Simulation summary

## Au$_{2}$WS$_{4}$ (P-42m), two-dimensional (2D) nanosheet, 2 layers
PBE results
conduction band minimum below the vacuum level: 4.04 eV

## graphite (carbon) (P6$_{3}$/mmc), two-dimensional (2D) nanosheet, 5 layers
rVV10 results
WF: 4.33 eV
experiment: C (graphene, P63/mmc): work function = 4.6 eV (monolayer)

## S (Cmmm), (001) surface, 15.5 Å film
PBE results
WF: 5.86 eV
experiment: S (Fddd): work function = 5.4 eV

## beta-tin nitride, Ga$_{Sn}$, 1 in 12
PBE results
remark: doubtful: the cell isn't fully relaxed
theoretical energy gap between occupied and unoccupied states: 0.000 eV

## MgGeTi2O6 (R3, rhombohedral), neutral vacant germanium site, 40-atom host supercell, chemical potentials taken from the elemental phases
MACE-MPA-0 (machine-learned potential) results
defect formation enthalpy ΔH$_{f}$: -1.09 eV

## InAl$_{3}$As$_{4}$ (P-4m2), neutral Al$_{As}$ (next to 2 Al and 2 In), 32-atom cell
PBE results
remark: doubtful: the moment doesn't fit the electron count, so bands are partly filled on this k-mesh
net spin magnetic moment per cell: 0.570 Bohr magnetons
largest local magnetic moment (spin contribution): 0.038 Bohr magnetons

## bct silicon (I4/mmm)
PBE results
atomic volume: 21.6 Å^3/atom
experiment: Si (Fd-3m): volume = 20.02 Å³/atom (300 K, diffraction)

## SnSiO$_{4}$ (110) surface (C222$_{1}$), 15.4 Å film
LDA results
remark: doubtful: it includes the strain energy of another functional's geometry
E$_{surf}$: 0.49 J m⁻²

## Sr-122 (101) surface (I4/mmm), 11.3 Å film
LDA results
remark: doubtful: it includes the strain energy of another functional's geometry
E$_{surf}$: 1.59 J m⁻²

## Mg$_{2}$Zn$_{3}$O$_{5}$ (R-3m), Ag$_{Zn}$ (site 2 of 2), 1 in 12
r2SCAN results
theoretical maximum gap around the Fermi energy: 0.992 eV
theoretical energy gap between occupied and unoccupied states: 0.000 eV
experiment: Zn0.6Mg0.4O (alloy, wurtzite, P63mc): optical gap = 4.35 eV (film, 298 K, direct-gap plot, excitonic edge, barrier layer, optical transmittance)

## W$_{2}$Mo (001) surface (Fmmm), 20.2 Å film
PBE results
density of electronic states g(E) within roughly 0.2 eV on either side of the Fermi level: 0.621 states/eV per atom

## MgAl4 (R-3m), (10-11) surface, 7.6 Å film
PBE results
remark: doubtful
density of electronic states g(E) within roughly 0.2 eV on either side of the Fermi level: 0.446 states/eV per atom

## MoGeSi (100) surface (Pnma), 12.4 Å film
MACE-MPA-0 (machine-learned potential) results
E$_{surf}$: 1.76 J m⁻²

## GeAs (I4mm), (100) surface, 13.1 Å film
r2SCAN results
theoretical E$_{g}$: 0.00 eV
experiment: bulk GeAs (monoclinic layered, C2/m): band gap = 0.8 eV (single crystal, 77 K, scanning tunnelling spectroscopy)

## SnSSe (P3m1), two-dimensional (2D) nanosheet, 3 layers
PBE+D3(BJ) results
remark: doubtful
ionisation energy: 5.81 eV

## InGaN$_{2}$ (010) surface (Pmc2$_{1}$), 11.8 Å film
MACE-MPA-0 (machine-learned potential) results
E$_{surf}$: 1.32 J m⁻²